Compound, Space group, measured, Method, Result
Cr8 W1, I4/mmm, -, DFT-r2SCAN, elastic stiffness C11 332 GPa; elastic stiffness C12 21.5 GPa; elastic stiffness C13 21.6 GPa; elastic stiffness C33 326 GPa; elastic stiffness C44 105 GPa; elastic stiffness C66 104 GPa
Au2 Mg3 Y3 Zn1, P-62m, -, DFT-r2SCAN, Y 4d PDOS per atom integrated over occupied states 2.3; band center ε_4d − E_F of occupied Y states -1.92 eV; Au 5d PDOS per atom integrated over occupied states 9.6; band center ε_5d − E_F of occupied Au states -5.09 eV; Zn 3d PDOS per atom integrated over occupied states 10; band center ε_3d − E_F of occupied Zn states -7.45 eV
antiperovskite Mn3AgN, Pm-3m, "ordered moment = 3.1 μB (powder, for Mn, 4.2 K, neutron diffraction)", DFT-r2SCAN, local magnetic moment on Mn 3.30 μ_B; local magnetic moment on N -0.07 μ_B
pentafluorophenylsilver, Cmcm, -, r2SCAN+rVV10 shifted to the HSE06 gap, n_a(589 nm) 1.90; real part of the refractive index for E ∥ b at 589 nm 2.04; refractive index at 589 nm for light polarized along c 1.65
Cr2 Ni6 Pt1, C2/m, -, DFT-r2SCAN, bare plasma frequency ω_pl 2.63 eV; rms band velocity at the Fermi level 1.65 ×10⁵ m/s; resistivity–mean free path product (ρλ) 13.3 ×10⁻¹⁶ Ω m²; plasma frequency along the direction where it is lowest 2.39 eV; largest principal plasma frequency 2.98 eV; resistivity × MFP along the best axis 11.0 ×10⁻¹⁶ Ω m²
Al3 Zr5, P63/mcm, -, DFT-r2SCAN, atomic volume 20.8 A^3/atom
B4 Ta1 Zr1, P6/mmm, -, DFT-r2SCAN, imaginary part of the interband dielectric function at 3 eV 12; imaginary part of the interband dielectric function at 5 eV 8.7
YIn2CrS6, R3, -, DFT-r2SCAN, m_h (∥ ab) 3.6 m_0; hole effective mass along the c axis 2.8 m_0
Fe3 O24 P6 W1, R3, -, r2SCAN+U, bulk modulus 43 GPa
Fe1 Ni2 Rh1, I-4m2, -, DFT-r2SCAN, bare plasma frequency ω_pl 5.15 eV; rms band velocity at the Fermi level 3.96 ×10⁵ m/s; resistivity–mean free path product (ρλ) 9.34 ×10⁻¹⁶ Ω m²; plasma frequency along the direction where it is lowest 5.09 eV; largest principal plasma frequency 5.26 eV; resistivity × MFP along the best axis 8.51 ×10⁻¹⁶ Ω m²
Pt15AlSn4, P4/mmm, -, DFT-r2SCAN, Pt 5d PDOS per atom integrated over occupied states 9.0; band center ε_5d − E_F of occupied Pt states -3.50 eV; Al 3p PDOS per atom integrated over occupied states 2.0; band center ε_3p − E_F of occupied Al states -5.13 eV; Sn 5s PDOS per atom integrated over occupied states 1.4; band center ε_5s − E_F of occupied Sn states -8.21 eV
Ir1 Ta2 V3, P63/mmc, -, DFT-r2SCAN, ΔE_f -0.43 eV per atom
Al5 Pt2 Sr1, Immm, -, DFT-r2SCAN, atomic volume 19.0 A^3/atom
Zr3NiCu2, Cmmm, -, DFT-r2SCAN, Zr 4d PDOS per atom integrated over occupied states 3.2; band center ε_4d − E_F of occupied Zr states -2.08 eV; Ni 3d PDOS per atom integrated over occupied states 8.8; band center ε_3d − E_F of occupied Ni states -2.28 eV; Cu 3d PDOS per atom integrated over occupied states 9.6; band center ε_3d − E_F of occupied Cu states -3.34 eV
Ba5 La1 Pd4, C2/m, -, DFT-r2SCAN, elastic stiffness C46 -1.0 GPa
CsNpTe2, P63/mmc, -, r2SCAN+rVV10 shifted to the HSE06 gap, index of refraction at 589 nm for light polarized perpendicular to the c-axis 3.11; refractive index at 589 nm for light polarized along c 2.54